formula & symmetry & system & theory & remark & result & experiment \\
\hline
titanium(III) nitride & P-6m2, no. 187 & - & DFT (PBEsol) & - & total energy with respect to the NaCl-type structure 352.9 meV/atom & - \\
Cd1 Mn2 Te3 & P3m1, no. 156 & +2% strain along the [0001] axis, no transverse cell relaxation & MACE-MPA-0 (machine-learned potential) & - & E_strained − E_unstrained 1.765 meV/atom; uniaxial tensile stress (negative in compression) 1.117 GPa & - \\
Al3PAs2 & P3m1 & - & PBE+D3(BJ) & - & hole eff. mass (directional harmonic avg.) 0.273 m₀ & - \\
Al2 La1 Lu1 O6 & R32, no. 155 & - & r2SCAN meta-GGA & - & computed lowest direct bandgap 5.555 eV & - \\
Au1 F4 In1 & Cmmm, no. 65 & - & PBE+D3(BJ) & - & lowest Γ-point phonon frequency excluding acoustic modes (imaginary reported as negative) -115.2 1/cm & - \\
manganese thiophosphate & C2/m, no. 12 & under biaxial strain of +0.8% in the (001) plane & rev-vdW-DF2 & - & a 6.042 Å; unit-cell parameter b 10.48 Å; unit-cell edge length c 6.679 Å; mass density 2.997 g/cm^3; mean nearest-neighbor separation 2.154 Å; shortest P–neighbor distance in the first coordination shell 2.048 Å & MnPS3 (C2/m): a = 6.083, b = 10.534, c = 6.801 Å (powder XRD refinement, on the paper's own axes) \\
PbAl7 & P4/mmm & - & DFT (PBEsol) & - & cell volume per atom 18.4 A^3/atom & - \\
Al3 As1 P1 Sb1 & P3m1, no. 156 & - & PET-OMAD-S (machine-learned potential) & - & E_f -0.32 eV/atom & - \\
Mn3NiF8 & P2/m & - & AM05 & - & magnetic moment per atom 0.25 μB per atom & - \\
LaBiIn2O6 & P-3m1 & - & r2SCAN meta-GGA & - & computed band gap Eg 1.83 eV & - \\
C1 N2 Ta6 & P312, no. 149 & - & r2SCAN+rVV10 & - & DOS near EF (about ±0.2 eV) 0.283 states/eV per atom & - \\
Co4 Fe1 Ni1 & P3m1, no. 156 & under biaxial strain of +1% in the (0001) plane & SevenNet-0 (machine-learned potential) & - & E_strained − E_unstrained 1.720 meV/atom; mean in-plane stress σ∥ (positive = tensile) 2.556 GPa & - \\
carbon & - & sheet & PET-OMat-S (machine-learned potential) & - & lowest Γ-point phonon frequency excluding acoustic modes (imaginary reported as negative) 865.9 1/cm & - \\
CaPbTi2O6 & P4mm & at 5 GPa & DFT (PBE) & - & volume change -10.27 % & - \\
Cs2 F9 Mn3 Rb1 & P6_3/mmc, no. 194 & - & r2SCAN meta-GGA & - & magnetic moment per atom 0.00 μB per atom & - \\
ordered Hf0.5Zr0.5O2 & P-4m2, no. 115 & under biaxial strain of -1% in the (001) plane & HSE06@PBE & - & computed band gap Eg 6.35 eV & - \\
Hf1 Pt1 Se8 Sn2 & C2/m, no. 12 & - & r2SCAN meta-GGA & - & mass density 6.603 g/cm^3; mean nearest-neighbor separation 2.596 Å; a 13.13 Å; unit-cell parameter b 7.730 Å; unit-cell edge length c 7.451 Å; β angle of the conventional unit cell 124.2 ° & - \\
B1 hafnium(III) nitride & - & - & AM05 & - & cell volume per atom 11.3 A^3/atom & volume = 11.53 Å³/atom (diffraction) \\
ordered CdSe0.5Te0.5 & P2, no. 3 & - & DFT (PBE) & doubtful: it includes the strain energy of another functional's geometry & E_f -0.48 eV/atom & - \\
wurtzite AlN & P63mc & - & PW91 & - & G_VRH 122.5 GPa; VRH Young's modulus 303.9 GPa; energy relative to zinc blende -21.49 meV/atom; νH 0.241; Vickers hardness HV from an empirical formula 18.50 GPa & shear modulus = 131 GPa, Young's modulus = 345 GPa (hexagonal), Poisson's ratio = 0.24 (ceramic, substrate material), Knoop hardness = 12 GPa (295 K) \\
Mo3 Re1 Se8 & Imm2, no. 44 & - & GFN1-xTB (tight binding) & doubtful: it relaxed to a cell whose proportions differ from the given one's by over 8% & DOS near EF (about ±0.4 eV) 0.258 states/eV per atom & - \\
Eu2Sc2Ni7Ge2 & Pbam & - & PBE+U & - & E_f -0.35 eV/atom & - \\
AlBP2 & P3m1 & -1% biaxial strain in the (0001) plane & DFT (PBEsol) & doubtful: the gap is so narrow that the bands may be inverted & hole eff. mass (directional harmonic avg.) 0.435 m₀ & - \\
Hf2 O8 Ti1 V1 & C2/m, no. 12 & under biaxial strain of -0.8% in the (001) plane & DFT (PBE) & - & magnetic moment per atom 0.08 μB per atom & - \\